DFT results

DFT-PBEsol gives natrite (disodium carbonate) (+0.75% biaxial strain in the (001) plane) an effective mass of electrons of 0.61 m_e.
SevenNet-0 (machine-learned potential) gives ScBN2 [P4/mmm] (at 6 GPa) a bulk modulus K of 200 GPa.
vdW-DF-cx predicts that Co3 Li2 O8 V1 [R3̄m, No. 166] has an average volume per atom of 9.2 Å³ per atom.
DFT-PBEsol gives Ge2 Si2 W3 Zr1 [Pmm2, No. 25] a N(E) within ~0.2 eV of E_F of 0.460 states/eV per atom.
DFT-PBEsol predicts that Co6 Cr1 Fe1 Si8 [R3, No. 146] has a formation enthalpy of -0.63 eV/atom.
WC gives Mo1 S2 Se2 Ta1 [P3m1, No. 156] (on the lattice of MoReS2Se2) a N(E) within ~0.2 eV of E_F of 0.449 states/eV per atom.
DFT-PBE predicts that Ag6 Co5 Cu1 [P3m1, No. 156] (-1.2% biaxial strain in the (10-10) plane) has a net spin moment of 0.73 μB/atom.
PET-OMat-S (machine-learned potential) gives Fe1 Ni2 [I4/mmm, No. 139] an arithmetic mean of the Voigt and Reuss shear moduli of 83.45 GPa, an aggregate Young's modulus Y (VRH) of 214.1 GPa, a c11 of 315.9 GPa, a c12 of 39.75 GPa, a c13 of 130.2 GPa and a c33 of 245.2 GPa.
revPBE+D3 gives silver gallium ditelluride [R3̄m, No. 166] a N(E) within ~0.2 eV of E_F of 0.509 states/eV per atom and an average Fermi velocity of 7.112 10⁵ m/s.
DFT-PBE gives Se1 Te1 Zn2 [P3m1, No. 156] an average volume per atom of 26.5 Å³ per atom.
PBE+D3(BJ) gives Al1 Bi2 Br2 Pd3 [I4̄m2, No. 119] an average volume per atom of 22.8 Å³ per atom.
DFT-r2SCAN predicts that CsCl-type cobalt monoaluminide has an average volume per atom of 11.2 Å³ per atom.
DFT-PBEsol gives C1 Hf4 N2 [Cccm, No. 66] a density ρ of 13.49 g/cc, an average nearest-neighbor distance ⟨d_NN⟩ of 2.220 angstrom, a cell length a of 6.389 angstrom, a unit-cell parameter b of 9.092 angstrom and a lattice constant c of 6.391 angstrom.
DFT-PBE predicts that N2 Nb1 Ti1 [P4/mmm, No. 123] (+1.6% uniaxial strain along [001]) has a total energy per atom referenced to zero strain of 4.169 meV/atom and a longitudinal stress in uniaxial tension (+) or compression (−) of 8.163 GPa.
MACE-MPA-0 (machine-learned potential) predicts that Al9 Nb1 W2 [P1̄, No. 2] (remark: doubtful) has a minimum optical phonon frequency ω_min at the Γ point (imaginary modes negative) of 77.48 cm⁻¹.
DFT (LDA) predicts that N3 V1 W2 [R32, No. 155] (R32 order with 42% unlike pairs) has a formation enthalpy of -0.95 eV/atom.
GFN1-xTB (tight binding) predicts that GeSi2 [C2/m] (+3% biaxial strain in the (001) plane) has a minimum optical phonon frequency ω_min at the Γ point (imaginary modes negative) of 91.21 cm⁻¹.
DFT-PBEsol predicts that S9 Se1 Sn4 V1 [P3m1, No. 156] (+2.4% biaxial strain in the (0001) plane) has a N(E) within ~0.4 eV of E_F of 0.223 states/eV per atom, a DOS spin polarization near E_F of 74.53 % and a highest spin moment of any atom of 1.325 Bohr magnetons.
DFT-PBEsol gives Nb1 O4 Ta1 [Cmmm, No. 65] (at 3 GPa) an average volume per atom of 11.5 Å³ per atom.
Experimentally, Fe3O4 (Fd-3m) has a volume of 10.57 Å³/atom (diffraction). DFT-PBEsol gives Fe3O4 [Fd-3m] (remark: not the ground state) an average volume per atom of 9.4 Å³ per atom.
DFT-PBE gives Ge2 Sc2 Te5 [P3̄m1, No. 164] (P-3m1 order with 0% unlike pairs) a computed electronic band gap of 0.00 eV.
DFT-PBE gives Ruddlesden–Popper Ba₃Sn₂O₇ (remark: doubtful) a hole conductivity effective mass (directional harmonic mean) of 1.441 m_e.
r2SCAN+rVV10 gives Ga2 In1 O6 Sc1 [R3, No. 146] a computed electronic band gap of 3.44 eV.
PET-MAD-S 1.6 (machine-learned potential) gives Mo1 O9 W2 [Cmmm, No. 65] (-1% biaxial strain in the (001) plane) an average volume per atom of 14.6 Å³ per atom.